Computed values

formula	symmetry	case	method	remark	result	measured
Ba2ZrNbO6	P4/mmm	-1.5% uniaxial strain along [001]	PBE	-	average lateral strain 0.362 %	-
chalcopyrite silver aluminium telluride	-	+1.6% biaxial strain in (001), no Poisson relaxation	PBE	without LO-TO splitting	ω_max(Γ) 290 cm⁻¹	-
WMoTe4	P-6m2	-	LDA	-	formation enthalpy -0.22 eV/atom	-
ordered Zr₀.₅Ti₀.₅VN₂	P2/m, no. 10	-1.2% biaxial strain parallel to (001)	r2SCAN	doubtful	a 5.117 Å; cell parameter along the b axis 3.003 Å; unit-cell parameter c 5.302 Å; calculated density 6.418 g/cc; mean NN distance 2.094 Å; shortest Zr–X distance (X in the first shell) 2.190 Å	-
anatase (titania)	-	+3% shear, axes [110] and [001]	PBEsol	doubtful: the differences between the cells may be largely numerical noise or rounding	frequency of the lowest Γ-point optical mode (negative values denote imaginary frequencies) 139.3 cm⁻¹	-
CdCl₂ (cadmium(II) chloride)	P3̄m1, no. 164	-	PET-OMat-S (machine-learned potential)	doubtful: it includes the strain energy of another functional's geometry	formation enthalpy -1.26 eV/atom	CdCl2 (R-3m): formation enthalpy = -391 kJ/mol (298 K, thermochemical tables)
ordered TaAs₀.₅P₀.₅	Imm2, no. 44	-	r2SCAN	-	longest As bond length in the first coordination shell 2.613 Å	-
Hg2 S6 Te1 Zn5	R3m, no. 160	-	LDA	-	V/N 21.7 Å³ per atom	-
Al1 Ga2 N3	P3m1, no. 156	at 4 GPa	HSE06@PBE	-	computed direct band gap 3.847 eV	Al1 Ga2 N3 (alloy, P63mc): band gap = 4.09 eV (film, photoluminescence peak)
Nb1 Ti3	Imm2, no. 44	-1% biaxial strain parallel to (100)	PBE	-	computed energy gap 0.00 eV	unstrained Nb1 Ti3 (phase not stated): band gap = 0 eV (a metal, no gap)
In1 N12 Sc2 Y9	C2/m, no. 12	uniaxially strained by +2% along [001]	PBE	-	mh* (harmonic average over directions) 0.441 m_e; strain energy Es 5.043 meV per atom; tension-positive uniaxial stress 5.868 GPa	-
ordered Sc₀.₄Ga₀.₄Al₀.₂N	I4mm, no. 107	-	PBE	-	calculated density 5.246 g/cc; mean NN distance 2.069 Å; a 3.112 Å; unit-cell parameter c 21.33 Å; average nearest-neighbor distance at the 6-coordinate Ga site 2.159 Å	-
Si4 Ta3 Zr1	Pmm2, no. 25	-	PBEsol	doubtful	N(E) within ~0.2 eV of EF 0.441 states/eV per atom	-
Ba1 Mn1 Nb1 Sb2	I4̄m2, no. 119	-	PBE	doubtful: it includes the strain energy of another functional's geometry	formation enthalpy -0.33 eV/atom	-
cubic argentous oxide	-	-0.5% biaxial strain parallel to (001)	PBEsol	without LO-TO splitting	ω_max(Γ) 570 cm⁻¹	unstrained Ag2O (Pn-3m): highest zone-centre phonon = 540 cm⁻¹ (powder, 300 K, far-infrared absorption)
Co4 Fe2 In1 Sb1	R3̄m, no. 166	+4.5% shear, axes [112̄0] and [11̄00]	PBE	-	computed energy gap 0.00 eV	-